CdZn3O4 (P-4m2), -2.25% biaxial strain in the (001) plane, other dimensions held by DFT-LDA → calculated direct gap E_g,dir 0.421 eV [expt.: CdZn3O4 (alloy, P63mc): band gap = 2.46 eV (film, near-band-edge luminescence)]
LiCaLuF₆ (P3, #143), +1.6% uniaxial strain along [1-100], other dimensions held by SG4 (remark: doubtful: the differences between the cells may be largely numerical noise or rounding) → electron effective mass m* 0.55 m0